With PBEsol, we obtain for zinc metasilicate (ZnSiO3) (No. 72) (remark: doubtful: a label or description may not fit the structure that was computed) an average volume per atom of 14.0 Å³ per atom. Experiment gives ZnSiO3 (C2/c) a volume of 11.05 Å³/atom (diffraction).